Computed values

crystal	symmetry	system	functional	remark	result	expt.
NbRu3Si2	No. 123	-	HSE12s	doubtful	density of states within about 0.4 eV of the Fermi level 0.383 states/eV per atom	-
CaNb2Ru3	P4/mmm	Ir substituting for Ru (14-fold site), 1 in 12	GGA-PBEsol	-	density of states within about 0.4 eV of the Fermi level 0.785 states/eV per atom	-
CaLaN4	No. 5	-	r²SCAN	-	density of states within about 0.4 eV of the Fermi level 0.453 states/eV per atom	-
Cu3BiS4	No. 121	-	r2SCAN+rVV10	-	density of states within about 0.4 eV of the Fermi level 0.576 states/eV per atom	-
MgLa2Zn	No. 123	Y replacing La (Y_La), 1 in 16	GGA-PBEsol	-	density of states within about 0.4 eV of the Fermi level 0.938 states/eV per atom	-
TiAgAl3	No. 160	neutral antisite Al on the Ti sublattice (Al_Ti), 35-atom cell	GGA-PBEsol	-	density of states within about 0.4 eV of the Fermi level 0.497 states/eV per atom	-
Hf6CoP2	No. 157	Mo replacing Hf (Mo_Hf) (14-fold site), 1 in 18	DFT-LDA	-	density of states within about 0.4 eV of the Fermi level 0.716 states/eV per atom	-
Co2FeSi	No. 225	-	BEEF-vdW	-	density of states within about 0.4 eV of the Fermi level 1.046 states/eV per atom; largest spin moment on one atom 2.822 μB	ordered moment 2.6 μB (L2_1 full Heusler, for Fe, 300 K, XMCD at L2)
LaGa2	No. 227	Pb replacing Ga (Pb_Ga), 25% Pb	AM05	-	density of states within about 0.4 eV of the Fermi level 0.524 states/eV per atom	-
LaYAuSi3	No. 69	neutral Si interstitial (Si_i), 24-atom cell	HSE	-	density of states within about 0.4 eV of the Fermi level 0.242 states/eV per atom	-
Sc2GeN	No. 166	-	DFT-LDA	-	density of states within about 0.4 eV of the Fermi level 0.303 states/eV per atom	-
Pt2Sn3	No. 194	-	HISS	-	density of states within about 0.4 eV of the Fermi level 0.247 states/eV per atom	-
α-MoB2	-	Lu replacing Mo (Lu_Mo), 25% Lu	GGA-PBEsol	-	density of states within about 0.4 eV of the Fermi level 0.390 states/eV per atom	-
Rb2AuBr4	P4/mmm	-	vdW-DF3-opt1	-	density of states within about 0.4 eV of the Fermi level 0.295 states/eV per atom	-
V3C	No. 62	-	r²SCAN	-	density of states within about 0.4 eV of the Fermi level 0.754 states/eV per atom	-
Ta2NbWCo8	No. 156	neutral antisite Nb on the Ta sublattice (Nb_Ta) (next to 12 Co, 3 Ta and 1 W), 36-atom cell	r²SCAN	-	density of states within about 0.4 eV of the Fermi level 1.131 states/eV per atom; spin polarisation near the Fermi level -23.20 %; net spin moment of the cell 42.88 μB; largest spin moment on one atom 1.800 μB	-
B2 NiAl	Pm-3m	In substituting for Ni, 1 in 16	BEEF-vdW	-	density of states within about 0.4 eV of the Fermi level 0.396 states/eV per atom	-
Cr2GaC MAX phase	No. 194	Pb replacing Ga (Pb_Ga), 1 in 8	mBEEF	-	density of states within about 0.4 eV of the Fermi level 0.672 states/eV per atom; spin polarisation near the Fermi level 52.48 %; net spin moment of the cell 30.57 μB; largest spin moment on one atom 2.354 μB	-
WPdNi4	No. 216	neutral antisite Ni on the Pd sublattice (Ni_Pd), 24-atom cell	HSE12	-	density of states within about 0.4 eV of the Fermi level 0.481 states/eV per atom	-
Co3B	No. 62	-	r2SCAN+rVV10	-	density of states within about 0.4 eV of the Fermi level 0.817 states/eV per atom; spin polarisation near the Fermi level -64.24 %; largest spin moment on one atom 1.549 μB	ordered moment 1.116 μB (for Co, saturation magnetization)
Sn8Si4Ge11N	No. 38	-	r2SCAN+SOC	-	density of states within about 0.4 eV of the Fermi level 0.188 states/eV per atom	-
Fe5Co3	No. 123	-	r²SCAN	-	density of states within about 0.4 eV of the Fermi level 0.330 states/eV per atom; spin polarisation near the Fermi level -18.32 %; largest spin moment on one atom 2.970 μB	-
Sc3ZnAl3Si2	No. 189	Au replacing Zn (Au_Zn), 16.7% Au	TASK	-	density of states within about 0.4 eV of the Fermi level 0.412 states/eV per atom	-
MnFe4Ni15	No. 123	-	AM05	-	density of states within about 0.4 eV of the Fermi level 0.884 states/eV per atom; spin polarisation near the Fermi level -45.49 %; largest spin moment on one atom 3.272 μB	-
Sr3SbO6	No. 148	-	r2SCAN+D3(BJ)-ATM+SOC	-	density of states within about 0.4 eV of the Fermi level 0.835 states/eV per atom	-
Hf3ZrSe6Te2	No. 10	-	r2SCAN+D3(BJ)	-	density of states within about 0.4 eV of the Fermi level 0.129 states/eV per atom	-
CsCl-type CoSi	-	Nb replacing Co (Nb_Co), 12.5% Nb	r²SCAN	-	density of states within about 0.4 eV of the Fermi level 0.405 states/eV per atom; spin polarisation near the Fermi level -2.80 %	-
Pd2Si	No. 157	-	HSE12	-	density of states within about 0.4 eV of the Fermi level 0.163 states/eV per atom	-
LaPt4Ga6	No. 187	Au replacing Pt (Au_Pt) (8-fold site), 1 in 12	HSE	-	density of states within about 0.4 eV of the Fermi level 0.297 states/eV per atom	-
Zr2Ni2P3	No. 2	Au replacing Ni (Au_Ni) (site 1 of 2), 1 in 8	r²SCAN	-	density of states within about 0.4 eV of the Fermi level 0.404 states/eV per atom	-
rock-salt NbC	Fm-3m	Pb substituting for Nb, 1 in 16	GGA-PBEsol	-	density of states within about 0.4 eV of the Fermi level 0.370 states/eV per atom	-
CrB-type SrGe	-	-	DFT-LDA	-	density of states within about 0.4 eV of the Fermi level 0.390 states/eV per atom	-